Within DFT (PBEsol), rhombohedral Cd2SeTe (space group R-3m) (under +1.5% shear between [1-100] and [0001]) is found to have an average DOS within approximately ±0.2 eV of the Fermi level of 0.324 states/eV per atom, an average vF of 4.689 10⁵ m/s, an elastic strain energy of 0.586 meV atom⁻¹ and a τ_shear of 0.501 GPa.
Within DFT (r2SCAN), Sr2ZrRuO6 (space group I4/m) (+3.6% biaxial strain in the (001) plane) is found to have a (001) out-of-plane strain of -2.097 %.
Within DFT (PBE), tetragonal Ti4Co5Ni (space group P4/mmm) is found to have a volume of 12.7 Å³/atom.
YSc2AlN4 (space group I4/mmm) was studied in PET-MAD-S 1.6 (machine-learned potential), where its Voigt–Reuss–Hill shear modulus equals 139.6 GPa, its VRH Young's modulus equals 335.4 GPa, its elastic modulus C11 equals 338.7 GPa, its elastic modulus C12 equals 80.64 GPa, its elastic modulus C13 equals 105.2 GPa and its elastic modulus C33 equals 440.2 GPa.
Within DFT (PBE), orthorhombic LaAlO3 (space group Imma) (under 4.5 GPa) is found to have a calculated Eg (direct) of 3.850 eV. When LaAlO3 (R-3c) at ambient pressure is measured, the band gap is 5.6 eV (single crystal, optical measurement).
Within DFT (r2SCAN), orthorhombic In4Al2B2Sb3As5 (space group Amm2) is found to have an a-axis length of 8.152 angstrom, a length of lattice vector b of 8.219 angstrom, a c-axis length of 11.96 angstrom, a calculated density of 5.280 g/cc and a mean NN distance of 2.381 angstrom.
tetragonal SnWO5 (space group I4mm) was studied in DFT (r2SCAN), where its volume equals 18.5 Å³/atom.
epsilon-FeSi (+2% isotropic strain within the (111) plane) was studied in DFT (PBEsol) (remark: doubtful: the gap is so narrow that the bands may be crossed or inverted), where its calculated Eg (direct) equals 0.131 eV. In experiments on unstrained FeSi (P213), the smallest direct gap is 0.08 eV (single crystal, 4.2 K, infrared reflectivity and THz spectroscopy).
Within DFT (PBEsol), FeCoAs2 (space group Pmn21) (+1.2% biaxial strain in the (001) plane) (remark: doubtful) is found to have an average DOS within approximately ±0.2 eV of the Fermi level of 0.377 states/eV per atom.
tetragonal NaCuSe (space group P4/nmm) (+1.6% isotropic strain within the (110) plane) was studied in DFT (PBE), where its elastic strain energy equals 1.479 meV atom⁻¹ and its mean in-plane stress σ∥ (positive = tensile) equals 0.790 GPa.
Within PBE+U, orthorhombic BaMnF5 (space group P2_12_12_1) is found to have a volume of 15.9 Å³/atom. Measurements on it find a volume of 14.30 Å³/atom (diffraction).
Within PBE+D3(BJ), InGaSeTe (space group R3m) (+1.5% biaxial strain in the (0001) plane) is found to have a volume of 30.1 Å³/atom.
Within MS2, trigonal Ga2NP (space group P3m1) is found to have an average DOS within approximately ±0.2 eV of the Fermi level of 0.069 states/eV per atom.
In2O3 (space group Pbcn) was studied in SevenNet-0 (machine-learned potential), where its formation energy from the elements equals -1.58 eV per atom. Measurements on In2O3 (Ia-3) find a formation enthalpy of -925.8 kJ/mol (298 K, Kubaschewski thermochemical tables).
Mn4Ni3Pd (space group Im-3m) was studied in AM05 (remark: doubtful: it includes the strain energy of another functional's geometry), where its formation energy from the elements equals 0.07 eV per atom.
Within PBE+U, orthorhombic CsScFeF6 (space group Imma) is found to have a volume of 17.9 Å³/atom.
Within DFT (r2SCAN), cubic CoCr2O4 (space group F-43m) is found to have a volume of 10.4 Å³/atom. Experimentally, CoCr2O4 (Fd-3m) has a volume of 10.34 Å³/atom (diffraction).
hexagonal YFe3NiC (space group P6/mmm) was studied in DFT (PBE), where its maximum spin magnetic moment on a single atom equals 1.620 Bohr magnetons.
t-HfO2 (under uniaxial strain of +2.4% in the [001] direction) was studied in DFT (PBEsol), where its a-axis length equals 3.556 angstrom, its c-axis length equals 5.268 angstrom, its calculated density equals 10.49 g/cc, its mean NN distance equals 2.057 angstrom, its minimum first-shell coordination distance d_min of Hf equals 2.057 angstrom and its d_max from Hf to its first coordination shell equals 2.057 angstrom. Measurements on unstrained HfO2 (phase not stated) find a density of 10.2 g/cm³.
rhombohedral ScZnAlO4 (space group R3m) was studied in DFT (PBEsol), where its a-axis length equals 3.214 angstrom, its c-axis length equals 25.23 angstrom, its calculated density equals 4.444 g/cc, its mean NN distance equals 1.924 angstrom, its minimum first-shell coordination distance d_min of O equals 1.856 angstrom and its d_max from O to its first coordination shell equals 2.124 angstrom.
orthorhombic YSc3AlInP6 (space group Pmm2) was studied in DFT (PBE) (remark: doubtful: it includes the strain energy of another functional's geometry), where its formation energy from the elements equals -0.98 eV per atom.
Within DFT-LDA, a two-dimensional crystal of HfSSe (+0.8% uniaxial strain along the shortest lattice vector) is found to have an electron affinity (EA) of 5.31 eV.
Within DFT (r2SCAN), tetragonal Sn2FeNbO6 (space group P4/mmm) is found to have a magnetization M of 0.48 μB per atom.
orthorhombic MgAl2 (space group Cmcm) was studied in DFT (PBE), where its volume equals 18.3 Å³/atom.